Simulation summary

In2GeTe4 (I-4) by r2SCAN+rVV10 -> volume 36.1 Å³ per atom
MnGa2Al6 (P-62m, No. 189) by r2SCAN meta-GGA -> volume 15.6 Å³ per atom
P4Se5 (Pna21, No. 33) by r2SCAN+D4 -> volume 27.0 Å³ per atom [experiment: volume = 26.48 Å³/atom (diffraction)]
MnCo3Ga4 (I4/mmm, No. 139) by r2SCAN meta-GGA -> volume 12.3 Å³ per atom
BaLa2MnS5 (I4/mcm, No. 140) by r2SCAN meta-GGA -> volume 24.7 Å³ per atom [experiment: volume = 24.40 Å³/atom (diffraction)]
YPd4Au3 (Pmma, No. 51) by r2SCAN meta-GGA -> volume 17.1 Å³ per atom
Nb3B2 (P4/mbm, No. 127) by r2SCAN meta-GGA -> volume 12.7 Å³ per atom
tolovkite (IrSbS) (P213, No. 198) by r2SCAN meta-GGA -> volume 18.7 Å³ per atom [experiment: IrSbS (Pca21): volume = 18.23 Å³/atom (diffraction)]
Ca2BeSi2O7 (P-421m, No. 113) by r2SCAN meta-GGA -> volume 11.4 Å³ per atom [experiment: volume = 11.50 Å³/atom (diffraction)]
CeNi6Zn6 (Immm) by r2SCAN meta-GGA -> volume 13.3 Å³ per atom
Lu2HgTe4 (Fd-3m) by r2SCAN0 -> volume 34.2 Å³ per atom
Pr2Cu2Ag (Cmmm, No. 65) by r2SCAN meta-GGA -> volume 22.5 Å³ per atom
Y2AuP (Cmcm, No. 63) by r2SCAN meta-GGA -> volume 23.7 Å³ per atom
CuMn2O4 (I41/amd) by r2SCAN meta-GGA -> volume 10.2 Å³ per atom [experiment: CuMn2O4 (Fd-3m): volume = 10.25 Å³/atom (diffraction)]
Sc3Se2 (Pnma, No. 62) by r2SCAN meta-GGA -> volume 20.0 Å³ per atom
Ag2MgSnTe4 (I-42m) by r2SCAN+rVV10 -> volume 33.1 Å³ per atom
MnFeB (C2/m, No. 12) by r2SCAN meta-GGA -> volume 9.4 Å³ per atom
LaAc3 (P63/mmc, No. 194) by r2SCAN meta-GGA -> volume 44.8 Å³ per atom
TbPO4 (P21/c) by r2SCAN meta-GGA -> volume 11.4 Å³ per atom [experiment: TbPO4 (I41/amd): volume = 12.13 Å³/atom (diffraction)]
Be2(BO3)F (R32) by r2SCAN meta-GGA -> volume 10.1 Å³ per atom [experiment: Be2(BO3)F (C2/c): volume = 10.13 Å³/atom (diffraction)]
B1 HfN by r2SCAN meta-GGA -> volume 11.6 Å³ per atom [experiment: volume = 11.53 Å³/atom (diffraction)]
BaMn2Fe4O11 (Cc, No. 9) by r2SCAN+U -> volume 10.9 Å³ per atom
CrWSe4 (P-6m2) by r2SCAN+rVV10 -> volume 20.6 Å³ per atom
LuSc3Mn4Si4 (Pm, No. 6) by r2SCAN meta-GGA -> volume 16.9 Å³ per atom